Simulation summary

Formula  Symmetry  System  Functional  Remark  Result  measured
Ga₃InPSb₃  Pm  -  DFT-PBEsol  -  V/N 28 Å³/atom  -
A-type Y2O3  P-3m1  (11-20) surface, 5.5 Å film  HSE06@PBE  -  calculated direct band gap 3.747 eV  bulk Y2O3 (Ia-3): band gap 5.6 eV (approximate value)
MoNb₃W₂  P3m1  (11-20) facet, slab thickness = 6.8 Å  DFT (LDA)  doubtful: it includes the strain energy of another functional's geometry  surface formation energy 3.1 J m-2  -
cubic Ag₂O  Pn-3m  (111) facet, slab thickness = 8.2 Å  DFT-PBEsol  -  conduction band minimum below the vacuum level 4.6 eV  -
N₅Sc₄Y  I4/m  (001) facet, slab thickness = 6.9 Å  DFT-PBE  -  mean NN distance 2.224 Å; extent of the slab's atomic coordinates along the surface normal 4.764 Å; minimum nearest-neighbour distance 2.194 Å  -
As₁₅Te  Cm  pair in the far arrangement  DFT-PBE  -  calculated HOMO-LUMO gap 0.000 eV  -
Al₃As₅GaIn  R3m  -  DFT-PBE  -  V/N 25 Å³/atom  -
ordered Mg₀.₇₅Cd₀.₂₅  -  thin film exposing the (111) face, approximately 8 Å thick  rSCAN  doubtful  DOS within ~0.2 eV of E_F 0.488 states/eV per atom  -
ScIn2N3  Cmc21  -  PET-OMat-S+D3(BJ) (machine-learned potential)  -  ΔH_f -0.6 eV atom⁻¹  -
MoSe₄Ta  C2/m  2D form, 1-layer slab  optB88-vdW  -  DOS within ~0.2 eV of E_F 0.612 states/eV per atom  -
Nb₂Si₆V  C222  (001) facet, slab thickness = 13.0 Å  DFT-r2SCAN  -  calculated E_gap 0.0 eV  -
Mg3ZnO4  R-3m  (11-20) surface, 4.5 Å film  DFT-PBE  -  mean NN distance 2.056 Å; extent of the slab's atomic coordinates along the surface normal 2.966 Å; minimum nearest-neighbour distance 1.994 Å  -
MgO  F-43m  (110) surface, 6.5 Å film  DFT-r2SCAN  -  surface formation energy 1.5 J m-2  MgO (phase not stated): surface energy 1.2 J/m² (single crystal, effective cleavage initiation energy, approximate mean, precracked and tested at 77 K, double-cantilever beam cleavage)
ordered InSe₀.₅S₀.₅  Cm  -  r²SCAN+rVV10  -  calculated E_gap 1.0 eV  -
rock-salt BaO  Fm-3m  (110) surface, 11.9 Å film  DFT-PBEsol  doubtful: it includes the strain energy of another functional's geometry  surface formation energy 0.7 J m-2  -
AlSe  C2/m  2D form, 3L  r²SCAN+D3(BJ)  -  conduction band minimum below the vacuum level 3.4 eV  -
rutile F₂Mg  -  V(Mg)⁰ defect, 24-atom supercell, F-rich conditions  DFT-PBE  doubtful  formation energy E_f 2.3 eV  -
MgHgSeTe  R3m  -  PET-OMat-S (machine-learned potential)  -  ΔH_f -0.6 eV atom⁻¹  -
C₈HfSi₇  Pm  V(Si)⁰ defect (site 2 of 7), 32-atom cell, chemical potentials of the pure elements  DFT-PBEsol  doubtful: the cell, or its vacuum, may be too small for this result  formation energy E_f 5.0 eV  -
α-GeSe  -  -  rev-vdW-DF2  -  calculated E_gap 0.6 eV  band gap 1.13 eV (single crystal, room-temperature absorption)
AsGeSe  -  In(Ge) defect (site 2 of 2) in a sheet, on 1 of 8 sublattice sites  DFT-PBEsol  -  conduction band minimum below the vacuum level 5.5 eV  -
FeB-type HfSi  Pnma  (010) facet, slab thickness = 5.6 Å  DFT-PBEsol  -  surface formation energy 2.1 J m-2  -
NaCl-type OSr  -  (110) facet, slab thickness = 9.0 Å  DFT-PBE  doubtful: it includes the strain energy of another functional's geometry  surface formation energy 1.2 J m-2  -
ordered In₀.₂₅Al₀.₇₅N  Cm  V(N)⁰ defect (site 1 of 4), supercell size: 32 atoms  DFT-PBEsol  -  mean radial shift ⟨Δr⟩ of the defect's first neighbours (negative if inward) -0.057 Å; largest displacement of a host atom 0.260 Å  -